Simulation summary

| Formula | Space group | Case | Theory | Atomic volume [Å³ per atom] | observed |
|---|---|---|---|---|---|
| triclinic CuS2C2O6F6 | P-1, No. 2 | uniaxial strain ∥ [010]: -1.5% | r2SCAN+D3(BJ) | 12 | unstrained CuS2C2O6F6 (P-1): volume 13.02 Å³/atom (diffraction) |